Calculated properties

We ran DFT-PBEsol on Pt₉SbSn₂ (space group P4/mmm) and found that its lattice constant a is 4.019 angstrom and its unit-cell edge length c is 12.02 angstrom.
We ran DFT (r2SCAN) on CaIrO4 (space group P21/c) and found that its lattice constant a is 5.399 angstrom, its length of lattice vector b is 5.145 angstrom, its unit-cell edge length c is 5.120 angstrom, its crystallographic density Dx is 6.966 g cm⁻³, its ⟨dNN⟩ is 1.951 angstrom and its ∠(a, c) of the conventional cell is 96.61 °.
We ran DFT (r2SCAN) on Ti3MoCo2Si3 (space group Amm2) and found that its lattice constant a is 3.445 angstrom, its length of lattice vector b is 10.77 angstrom, its unit-cell edge length c is 6.540 angstrom, its crystallographic density Dx is 6.045 g cm⁻³, its ⟨dNN⟩ is 2.410 angstrom and its average bond length from Si to its 9 closest atoms is 2.507 angstrom.
When P substituting for Cu (site 2 of 2) in Cu3AsSe4 (space group I-42m) (1 in 12) is calculated with DFT (r2SCAN), the lattice constant a is 5.537 angstrom, the unit-cell edge length c is 11.45 angstrom, the average bond length at the dopant site (4 nearest neighbors) is 2.270 angstrom and the lattice volume change on a per-atom basis is 2.498 %.
We ran DFT (r2SCAN) on Tl2PdClBr3 (space group Amm2) and found that its lattice constant a is 4.302 angstrom, its length of lattice vector b is 10.28 angstrom and its unit-cell edge length c is 10.69 angstrom.
When Y₂Zn₃Zr (space group P3̄m1) is calculated with DFT (r2SCAN), the lattice constant a is 4.913 angstrom and the unit-cell edge length c is 6.045 angstrom.
When ZnGeSn2O6 (space group R3) is calculated with DFT (r2SCAN), the lattice constant a is 5.414 angstrom and the unit-cell edge length c is 14.12 angstrom.
When BaSnOsO6 (space group C2) is calculated with DFT (r2SCAN), the lattice constant a is 5.404 angstrom, the length of lattice vector b is 9.360 angstrom, the unit-cell edge length c is 5.613 angstrom, the crystallographic density Dx is 6.342 g cm⁻³, the ⟨dNN⟩ is 2.033 angstrom and the average bond length from Sn to its 6 closest atoms is 2.074 angstrom.
When FeNb2O6 (space group C2/m) is calculated with hybrid DFT (HSE06), the lattice constant a is 9.818 angstrom, the length of lattice vector b is 3.760 angstrom, the unit-cell edge length c is 6.646 angstrom, the crystallographic density Dx is 5.018 g cm⁻³, the ⟨dNN⟩ is 1.861 angstrom and the ∠(a, c) of the conventional cell is 114.4 °.
When a Mn_Mo center in ordered MoAs₀.₅P₀.₅ (space group P6̄m2) (1 in 18) is calculated with DFT (r2SCAN), the lattice constant a is 3.280 angstrom, the unit-cell edge length c is 6.538 angstrom, the average bond length at the dopant site (6 nearest neighbors) is 2.494 angstrom and the lattice volume change on a per-atom basis is -0.078 %.
We ran r²SCAN+D3(BJ) on an O_S center (site 1 of 4) in Hf₄S₄Se₃Te (space group P3m1) (1 in 12) and found that its lattice constant a is 3.691 angstrom, its unit-cell edge length c is 24.53 angstrom, its average bond length at the dopant site (3 nearest neighbors) is 2.113 angstrom and its lattice volume change on a per-atom basis is -1.099 %.
When a Sn_W center in Ge₂W (space group I4/mmm) (1 in 9) is calculated with DFT (r2SCAN), the lattice constant a is 3.373 angstrom, the unit-cell edge length c is 8.284 angstrom, the average bond length at the dopant site (10 nearest neighbors) is 2.853 angstrom and the lattice volume change on a per-atom basis is 4.299 %.
We ran DFT-PBEsol on a Hg_Cu center in CuH (space group P6₃mc) (1 in 18) and found that its lattice constant a is 2.788 angstrom, its unit-cell edge length c is 4.802 angstrom, its average bond length at the dopant site (4 nearest neighbors) is 2.187 angstrom and its lattice volume change on a per-atom basis is 3.681 %.
We ran r²SCAN+rVV10 on SO3 (space group P21/c) and found that its lattice constant a is 6.056 angstrom, its length of lattice vector b is 4.031 angstrom and its unit-cell edge length c is 8.864 angstrom. Measurements on it find a = 6.2, b = 4.06, c = 9.31 Å (X-ray diffraction, on the paper's own axes).
We ran r²SCAN+D3(BJ) on Mo₂S₅Se₃Sn₂ (space group Cm) and found that its lattice constant a is 12.98 angstrom, its length of lattice vector b is 3.429 angstrom and its unit-cell edge length c is 12.28 angstrom.
We ran DFT (r2SCAN) on Y substituting for Ba (site 3 of 4) in Ba7In3O2 (space group P2/m) (1 in 14) and found that its lattice constant a is 5.335 angstrom, its length of lattice vector b is 5.560 angstrom, its unit-cell edge length c is 13.47 angstrom, its average bond length at the dopant site (2 nearest neighbors) is 2.254 angstrom and its lattice volume change on a per-atom basis is -2.639 %.